PdPt3Ni4Si8 (Pm, monoclinic), at 20 GPa | SCAN | electronic DOS in a window of about ±0.4 eV centered on the Fermi energy 0.241 states/eV per atom
CoNiSi4 (R-3m), -1.6% biaxial strain in the (0001) plane | DFT-PBE | electronic DOS in a window of about ±0.4 eV centered on the Fermi energy 0.213 states/eV per atom | elastic strain energy 6.984 meV per atom | direction-averaged in-plane stress σip (positive for tension) -5.394 GPa
NbSi6C7 (R3m, rhombohedral), on the lattice of GeSi6C7 | GFN1-xTB (tight binding) | electronic DOS in a window of about ±0.4 eV centered on the Fermi energy 0.231 states/eV per atom
WRe3O12 (Pmm2, orthorhombic) | DFT-r2SCAN (remark: doubtful) | electronic DOS in a window of about ±0.4 eV centered on the Fermi energy 0.305 states/eV per atom
WVO4 (Cmmm, orthorhombic), spins ferromagnetic | DFT-PBE | electronic DOS in a window of about ±0.4 eV centered on the Fermi energy 0.477 states/eV per atom | spin polarization around the Fermi energy 49.82 % | shear modulus (VRH average) 111.7 GPa | Young's modulus (Voigt–Reuss–Hill average) 285.9 GPa | largest atomic spin magnetic moment 1.362 Bohr magnetons
Fe3Pt2Pd3Ag4 (P2/m, monoclinic) | PW91 (remark: not the ground state) | electronic DOS in a window of about ±0.4 eV centered on the Fermi energy 0.887 states/eV per atom | spin polarization around the Fermi energy -65.36 % | largest atomic spin magnetic moment 3.099 Bohr magnetons
LaAl2B (P6222), -2% uniaxial strain along [11-20] | DFT-PBE | electronic DOS in a window of about ±0.4 eV centered on the Fermi energy 0.483 states/eV per atom | elastic strain energy 2.348 meV per atom | uniaxial stress (+ tensile, − compressive) -1.778 GPa
Zr3Mn3Bi2 (R32), no spin | LDA (VWN) | electronic DOS in a window of about ±0.4 eV centered on the Fermi energy 1.198 states/eV per atom
Ti2CuNiAl8 (P4/mmm, tetragonal) | DFT-r2SCAN | electronic DOS in a window of about ±0.4 eV centered on the Fermi energy 0.668 states/eV per atom | spin polarization around the Fermi energy -15.41 % | largest atomic spin magnetic moment 0.520 Bohr magnetons
bismuth ferrite (C2/m, monoclinic) | DFT-PBEsol (remark: not the ground state) | electronic DOS in a window of about ±0.4 eV centered on the Fermi energy 0.577 states/eV per atom | spin polarization around the Fermi energy -54.26 % | largest atomic spin magnetic moment 2.777 Bohr magnetons; vs lab value: BiFeO3 (rhombohedrally distorted perovskite, R3c): ordered moment 4.11 μB (single crystal, for Fe)
HfTaV4N6 (P3m1, trigonal), -2.4% biaxial strain in the (10-10) plane | DFT-PBE | electronic DOS in a window of about ±0.4 eV centered on the Fermi energy 0.638 states/eV per atom
Au7In3Sn2Bi3 (P3m1, trigonal), -0.5% biaxial strain in the (0001) plane | DFT-PBE | electronic DOS in a window of about ±0.4 eV centered on the Fermi energy 0.427 states/eV per atom | elastic strain energy 0.300 meV per atom | direction-averaged in-plane stress σip (positive for tension) -0.167 GPa
MnFePtNi (Pmmm), +4.5% shear strain between [100] and [010] | DFT-PBE | electronic DOS in a window of about ±0.4 eV centered on the Fermi energy 0.883 states/eV per atom | largest atomic spin magnetic moment 3.094 Bohr magnetons
LaFe4As12 (Im-3), on the lattice of LaFe4P12 | DFT-PBE (remark: doubtful) | electronic DOS in a window of about ±0.4 eV centered on the Fermi energy 0.307 states/eV per atom
VMoSeTe3 (P-3m1, trigonal), on the lattice of WMoSeTe3 | RPBE | electronic DOS in a window of about ±0.4 eV centered on the Fermi energy 0.260 states/eV per atom | spin polarization around the Fermi energy -25.11 % | largest atomic spin magnetic moment 1.139 Bohr magnetons
Sn2Te3S (Cm, monoclinic), +1.5% biaxial strain in the (010) plane | r2SCAN+D3(BJ) | electronic DOS in a window of about ±0.4 eV centered on the Fermi energy 0.316 states/eV per atom | elastic strain energy 1.999 meV per atom | direction-averaged in-plane stress σip (positive for tension) 0.722 GPa
FeIr (R-3m, rhombohedral), -3% biaxial strain in the (0001) plane | DFT-PBEsol (remark: doubtful: the average over energy may be far from the value at the Fermi level itself, and can even change the other way) | electronic DOS in a window of about ±0.4 eV centered on the Fermi energy 0.895 states/eV per atom
TaW3S6Te2 (P3m1, trigonal) | PBE+D3(BJ) (remark: doubtful) | electronic DOS in a window of about ±0.4 eV centered on the Fermi energy 0.238 states/eV per atom
Ru5Pt (Pmmn, orthorhombic), -0.75% biaxial strain in the (001) plane | SCAN | electronic DOS in a window of about ±0.4 eV centered on the Fermi energy 0.874 states/eV per atom
TiW2NbO8 (Pmmm), +2% uniaxial strain along [010] | DFT-r2SCAN | electronic DOS in a window of about ±0.4 eV centered on the Fermi energy 0.456 states/eV per atom | elastic strain energy 6.451 meV per atom | uniaxial stress (+ tensile, − compressive) 9.694 GPa
TiTa8AlC6 (P-6m2, hexagonal) | DFT-PBE | electronic DOS in a window of about ±0.4 eV centered on the Fermi energy 0.453 states/eV per atom | spin polarization around the Fermi energy 2.82 % | largest atomic spin magnetic moment 0.179 Bohr magnetons
Sc2OSeTe (Cm, monoclinic) | DFT-PBEsol (remark: doubtful: the cells may differ in a second way, such as a distortion that only some of them made, so their differences needn't come from the stated change) | electronic DOS in a window of about ±0.4 eV centered on the Fermi energy 0.153 states/eV per atom | E − E(R3m ordering) -27.95 meV per atom
ZrMoN2 (P3m1, trigonal) | DFT-PBEsol | electronic DOS in a window of about ±0.4 eV centered on the Fermi energy 0.404 states/eV per atom
ZrTi3Se8 (Cmmm, orthorhombic) | DFT-PBE | electronic DOS in a window of about ±0.4 eV centered on the Fermi energy 0.289 states/eV per atom
WFe (Cmmm, orthorhombic), -3.6% biaxial strain in the (001) plane | DFT (LDA) | electronic DOS in a window of about ±0.4 eV centered on the Fermi energy 0.832 states/eV per atom | largest atomic spin magnetic moment 1.869 Bohr magnetons
Au2In6Sn (P-3m1, trigonal), +2.4% biaxial strain in the (0001) plane | DFT-PBEsol (remark: doubtful) | electronic DOS in a window of about ±0.4 eV centered on the Fermi energy 0.348 states/eV per atom | elastic strain energy 8.578 meV per atom
HfVO4 (Pmc2_1, orthorhombic) | DFT-PBEsol | electronic DOS in a window of about ±0.4 eV centered on the Fermi energy 0.235 states/eV per atom | spin polarization around the Fermi energy 68.53 % | largest atomic spin magnetic moment 0.700 Bohr magnetons
Hf3ZrTa2N6 (C2, monoclinic), +2.4% uniaxial strain along [001] | PW91 | electronic DOS in a window of about ±0.4 eV centered on the Fermi energy 0.348 states/eV per atom
MoReS4 (P-3m1, trigonal), at 2 GPa | PBE+D3(BJ) | electronic DOS in a window of about ±0.4 eV centered on the Fermi energy 0.438 states/eV per atom
RhCo3 (P-6m2, hexagonal), +3.6% uniaxial strain along [0001] | DFT-PBEsol | electronic DOS in a window of about ±0.4 eV centered on the Fermi energy 1.167 states/eV per atom | largest atomic spin magnetic moment 1.645 Bohr magnetons | elastic strain energy 16.06 meV per atom | uniaxial stress (+ tensile, − compressive) 12.66 GPa
In3Al3N2As4 (P3m1, trigonal), at 1 GPa | optB88-vdW | electronic DOS in a window of about ±0.4 eV centered on the Fermi energy 0.110 states/eV per atom
Re2SeTe3 (P21/m) | r2SCAN+D3(BJ) | electronic DOS in a window of about ±0.4 eV centered on the Fermi energy 0.505 states/eV per atom